At the SevenNet-l3i5 (machine-learned potential) level, Cl at the O position (ClO) (site 3 of 3) in Mg₄O₅Zn (R-3m) (1 in every 20 substituted) shows a substitution energy E_sub of 4.66 eV.

According to PBE+D3(BJ), a two-dimensional crystal of HfS₂Se₂Sn (P2/m) (2L) has a cleavage energy of 0.37 J/m².

According to DFT (PBEsol), a neutral missing Pd atom (VPd) in full-Heusler GeLiPd₂ (32-atom host supercell) has a mean density of states in a window of roughly ±0.4 eV centred on EF of 0.403 states/eV per atom.

According to DFT (r2SCAN), F₁₀MgV₂Zn (C2) has a largest on-site spin moment of 1.872 μB and a ΔE_mix vs. C2/c MgVF₅ and C2/c ZnVF₅ of -0.081 meV atom⁻¹.

According to DFT (PBEsol), the (100) surface of TaAs2 (C2/m) (8.1 Å film) has a specific surface energy of 1.70 J/m².

According to SevenNet-0 (machine-learned potential), LaIn2ScO6 (R3) has a C44 of 48.54 GPa, a largest normal-mode wavenumber at the simulation cell's Brillouin-zone center of 581.2 cm^-1 and a ΔE_mix vs. R3 In₃ScO₆ and R3 La₃ScO₆ of -1.192 meV atom⁻¹.

According to DFT-LDA, InN₅Sc₄ (I4/mmm) has a calculated energy gap between occupied and unoccupied states of 0.121 eV.

At the DFT (PBEsol) level, a (001)-oriented surface of barium cuprate (BaCuO₂) (Cmcm) (8.0-Å-thick slab) shows a valence band maximum below the vacuum level of 3.69 eV.

According to PET-MAD-S 1.6 (machine-learned potential), In at the Ge position (InGe) (3-fold site) in C₃Ge₂Si (Cm) (1 in every 12 substituted) has a substitution energy E_sub of 1.15 eV.

At the PET-OMAD-S (machine-learned potential) level, As₂Nb₃V₃ (R32) shows an enthalpy of formation of -0.38 eV per atom.

At the DFT (PBE) level, a (100)-oriented surface of Al₂As₂In₃Sb₃ (Imm2) (8.9-Å-thick slab) shows a valence band maximum below the vacuum level of 4.71 eV.

According to DFT-LDA, the (10-10) surface of NiAs-type SnCu (P63/mmc) (3.6 Å film) has a work function φ of 4.60 eV.

At the DFT (PBEsol) level, a sheet of Si4H shows a valence band maximum below the vacuum level of 4.73 eV.

At the PBE+SOC level, a (10-10)-cut slab of molybdenum monocarbide (MoC) (t ≈ 8 Å, outermost C atoms replaced with As) shows a mean density of states in a window of roughly ±0.2 eV centred on EF of 0.719 states/eV per atom.

According to DFT (PBE), Al₂As₅In₃ (Imm2) (remark: doubtful: the gap is so narrow that the bands may be inverted) has an average electron effective mass of 0.03 m0.

According to DFT (PBEsol), the (11-20) surface of In2GaAlP4 (P3m1) (10.1 Å film) has a valence band maximum below the vacuum level of 5.37 eV.

According to hybrid DFT (HSE06), Ge₂SbScSe₅ (P3m1) has a calculated band-gap energy of 0.95 eV.

According to DFT (PBE), a (11-20)-oriented surface of CdSSeZn (R3m) (6.0-Å-thick slab) (remark: doubtful: it includes the strain energy of another functional's geometry) has a specific surface energy of 0.32 J/m².

At the DFT (PBE) level, a (010)-oriented surface of BiCl₄Tl (Cmmm) (20.2-Å-thick slab) (remark: doubtful: it includes the strain energy of another functional's geometry) shows a specific surface energy of 0.00 J/m².

At the SevenNet-l3i5 (machine-learned potential) level, a (110)-oriented surface of Mg₃O₄Zn (P4/mmm) (6.3-Å-thick slab) shows a specific surface energy of 0.77 J/m².

According to r²SCAN+D3(BJ), hexagonal mercury(II) oxide (P3₁21) has a calculated largest energy gap near the Fermi level of 1.407 eV and a calculated energy gap between occupied and unoccupied states of 1.407 eV. Measurements on HgO (Pnma) find a band gap of 2.19 eV (powder, photoconductivity).

At the DFT (PBEsol) level, a (010)-oriented surface of Al₃NPSb (Cm) (3.6-Å-thick slab) shows a calculated band-gap energy of 1.70 eV.

According to DFT (PBEsol), a (001)-oriented surface of theta-aluminum oxide (21.9-Å-thick slab) has a valence band maximum below the vacuum level of 6.63 eV.

At the DFT (r2SCAN) level, a (110)-oriented surface of B19 AuTi martensite (3.6-Å-thick slab) shows a work function φ of 3.96 eV.